{"compound": "ordered SnS1.25Se0.75", "space_group": "Cm, monoclinic", "system": "+3% uniaxial deformation along [010], cell otherwise fixed", "method": "PBE+D3(BJ)", "average nearest-neighbor distance ⟨dNN⟩ [Å]": 2.615, "minimum first-shell distance around Sn [Å]": 2.579, "longest Sn–neighbour distance in the first coordination sphere [Å]": 2.732}
{"compound": "B20 MnSi", "system": "+2.4% [110] uniaxial strain", "method": "PBEsol", "DOS within ~0.2 eV of EF [states/eV per atom]": 0.675, "spin polarisation near the Fermi level [%]": -41.61, "largest atomic spin magnetic moment [Bohr magnetons]": 1.014, "total energy per atom referenced to zero strain [meV per atom]": 7.051, "longitudinal stress in uniaxial tension (+) or compression (−) [GPa]": 8.447, "expt.": "unstrained MnSi (cubic B20, P213): ordered moment 0.4 μB (for Mn, 0 K)"}
{"compound": "AlPSe4", "space_group": "I222, orthorhombic", "method": "PBE+D3(BJ)", "electron effective mass m* [m₀]": 0.62}
{"compound": "InAl2N3", "space_group": "Cmc21", "method": "PET-OMat-S (machine-learned potential)", "Debye characteristic temperature from elastic data [K]": 657.1}
{"compound": "GeSi3O8", "space_group": "P-4", "system": "+1.5% biaxial strain in the (001) plane, other dimensions held", "method": "PBEsol", "computed bandgap energy [eV]": 5.1}
{"compound": "K2HgSnCl6", "space_group": "P4/mmm", "method": "r²SCAN", "DOS within ~0.2 eV of EF [states/eV per atom]": 0.068}
{"compound": "BrCl2CsPb", "space_group": "P4/mmm, tetragonal", "system": "-2% [100] uniaxial strain", "method": "revPBE", "computed lowest direct band-gap energy E_dir [eV]": 1.647, "expt.": "unstrained BrCl2CsPb (alloy, Pnma): band gap 2.88 eV"}
{"compound": "Al2Co2Ti3", "space_group": "C2/m, monoclinic", "system": "under biaxial strain of +1.5% in the (001) plane", "method": "PBEsol", "average volume per atom [Å^3/atom]": 14}
{"compound": "AlFeO3", "space_group": "R32, rhombohedral", "method": "HSE06", "remark": "not the ground state", "largest atomic spin magnetic moment [Bohr magnetons]": 4.000}
{"compound": "SiGe", "space_group": "P3m1", "method": "revPBE", "average volume per atom [Å^3/atom]": 22}
{"compound": "A-type Gd2O3", "method": "PBE", "B0 [GPa]": 133, "expt.": "Gd2O3 (Ia-3): bulk modulus 125 GPa (powder, equation of state)"}
{"compound": "Ca2HfRuO6", "space_group": "P4/mmm", "method": "r²SCAN", "remark": "doubtful", "magnetization M [μB/atom]": 0.2}